We ran WC on Mg2In3AlO8 (R-3m) and found that its theoretical width of the largest electronic gap close to E_F is 2.094 eV and its theoretical E_gap (HOMO-LUMO) is 2.094 eV.
We ran PBEsol on the point defect H_i⁰ in Al2GaScO6 (R3, rhombohedral) (40-atom simulation cell) and found that its theoretical width of the largest electronic gap close to E_F is 3.572 eV and its theoretical E_gap (HOMO-LUMO) is 0.230 eV.
When the point defect Sb_P (site 3 of 5) in Al2GaIn2P5 (Cm, monoclinic) (1-in-15 replacement) is calculated with HSE06@PBE, the theoretical width of the largest electronic gap close to E_F is 1.939 eV and the theoretical E_gap (HOMO-LUMO) is 1.939 eV.
When the point defect Cd_Ga (site 1 of 3) in Ga3InSe3S (P3m1, trigonal) (16.7% Cd-doped) is calculated with r²SCANh+D4, the theoretical width of the largest electronic gap close to E_F is 0.539 eV and the theoretical E_gap (HOMO-LUMO) is 0.000 eV.
We ran r2SCAN on the point defect Ti_Zr⁰ in TiZrSr2O6 (I4/m, tetragonal) (40-atom simulation cell) and found that its theoretical width of the largest electronic gap close to E_F is 2.789 eV and its theoretical E_gap (HOMO-LUMO) is 2.789 eV.
Measurements on WSeS (P3m1) find an optical gap of 1.84 eV (film, 1 layer, photoluminescence band centre). When a substitutional vanadium impurity at the W site (next to 3 S and 3 Se) in tungsten sulfoselenide (P-6m2, hexagonal) (25% V-doped) is calculated with PBE0, the theoretical width of the largest electronic gap close to E_F is 0.869 eV, the theoretical E_gap (HOMO-LUMO) is 0.869 eV, the total magnetization of the cell is 1 Bohr magnetons and the max. atomic spin moment m_s is 1.145 Bohr magnetons.
We ran LDA on the point defect As_Se in WSeTe (P63mc, hexagonal) (1-in-8 replacement) and found that its theoretical width of the largest electronic gap close to E_F is 0.435 eV and its theoretical E_gap (HOMO-LUMO) is 0.000 eV.
We ran AM05 on the point defect V_Ga⁰ (site 1 of 2) in AlGa2InO6 (R3, rhombohedral) (40-atom simulation cell) and found that its theoretical width of the largest electronic gap close to E_F is 2.616 eV and its theoretical E_gap (HOMO-LUMO) is 0.000 eV.
When Ga7Al7Sb2As12 (P1) (close pair) is calculated with PBEsol, the theoretical width of the largest electronic gap close to E_F is 0.684 eV and the theoretical E_gap (HOMO-LUMO) is 0.684 eV.
We ran PBEsol+D3(BJ) on an atomically thin sheet of InBi2SbTe6 and found that its theoretical width of the largest electronic gap close to E_F is 0.360 eV and its theoretical E_gap (HOMO-LUMO) is 0.360 eV.
When a neutral Hg vacancy in MgHgS2 (R3m) (28-atom cell) is calculated with PBE (remark: doubtful: the moment doesn't fit the electron count, so bands are partly filled on this k-mesh), the theoretical width of the largest electronic gap close to E_F is 1.026 eV and the theoretical E_gap (HOMO-LUMO) is 0.000 eV.
We ran HSE06@PBE on Ga5As4Sb (Cm) and found that its theoretical width of the largest electronic gap close to E_F is 1.005 eV and its theoretical E_gap (HOMO-LUMO) is 1.005 eV.